DFT results

SG4 predicts that ordered Cs₁.₅K₁.₅As [R3̄m, #166] has a heat of formation of -0.09 eV atom⁻¹.
r2SCAN gives lead tin zinc telluride (PbSnZnTe₃) [Imm2, #44] a heat of formation of -0.30 eV atom⁻¹.
optB88-vdW gives VNi6Si [P4/mmm] (remark: doubtful: it includes the strain energy of another functional's geometry) a heat of formation of -0.31 eV atom⁻¹.
r2SCAN predicts that Ir3RuSe8 [R-3] has a heat of formation of -0.35 eV atom⁻¹.
MACE-MPA-0 (machine-learned potential) predicts that zirconium nickel germanide (ZrNi₃Ge₄) [Pm, #6] has a heat of formation of -0.28 eV atom⁻¹.
PET-MAD-S 1.6 (machine-learned potential) gives Ti2PSb [P63/mmc] a heat of formation of -1.02 eV atom⁻¹.
PBEsol predicts that InCo₂AsP [Fmm2, #42] has a heat of formation of -0.20 eV atom⁻¹.
LDA predicts that B5N3As2 [Cm] (remark: doubtful: it includes the strain energy of another functional's geometry) has a heat of formation of -0.55 eV atom⁻¹.
PBEsol predicts that manganese mercury oxide (Mn₄HgO₅) [I4/m, #87] has a heat of formation of -1.04 eV atom⁻¹.
WC predicts that CsPbCO₃F [P6̄m2, #187] has a heat of formation of -1.82 eV atom⁻¹.
MACE-MPA-0 (machine-learned potential) predicts that lanthanum hafnium oxide (La₄Hf₂O) [I4/mmm, #139] has a heat of formation of -0.45 eV atom⁻¹.
PBEsol gives Zn₂LuSbO₆ [C2/m, #12] a heat of formation of -1.98 eV atom⁻¹.
PBEsol predicts that HfSi₄C₄Sn [Cm, #8] has a heat of formation of 0.16 eV atom⁻¹.
rev-vdW-DF2 predicts that CrPt3Te8 [C2/m] has a heat of formation of -0.31 eV atom⁻¹.
PBEsol gives WTi₂SiC₄ [P3m1, #156] a heat of formation of 0.07 eV atom⁻¹.
HSE06 gives Mo₃GeSi₅ [I4mm, #107] (remark: doubtful: it includes the strain energy of another functional's geometry) a heat of formation of -0.48 eV atom⁻¹.
Measurements on C2H4N2O2 (P21/c) find a formation enthalpy of -331 kJ/mol (from enthalpy of combustion). MS1 predicts that C₂H₄N₂O₂ [P2₁/c, #14] (remark: doubtful: it includes the strain energy of another functional's geometry) has a heat of formation of -0.42 eV atom⁻¹.
HSE06 predicts that PbMn2F6 [P-31m] (remark: doubtful: it includes the strain energy of another functional's geometry) has a heat of formation of -2.75 eV atom⁻¹.
PBEsol predicts that ordered Sn₀.₅Si₀.₅Pb₆ [R3m, #160] has a heat of formation of 0.33 eV atom⁻¹.
LDA predicts that lanthanum chromium ruthenium phosphide (La₂CrRu₃P₄) [P4̄m2, #115] (remark: doubtful: it includes the strain energy of another functional's geometry) has a heat of formation of -0.87 eV atom⁻¹.
RPA@r2SCAN predicts that mercury lead selenide (HgPbSe₂) [P4̄m2, #115] has a heat of formation of -0.22 eV atom⁻¹.
AM05 predicts that intermetallic MnFe₂PtPd₂ [P2/m, #10] (remark: not the ground state; doubtful: it includes the strain energy of another functional's geometry) has a heat of formation of -0.08 eV atom⁻¹.
PBEsol predicts that NiGe₂SeTe₂ [I4/mmm, #139] (remark: not the ground state; doubtful) has a heat of formation of 0.01 eV atom⁻¹.
PBEsol+D3 gives strontium hydride fluoride (SrHF) [P4/nmm, #129] a heat of formation of -2.28 eV atom⁻¹.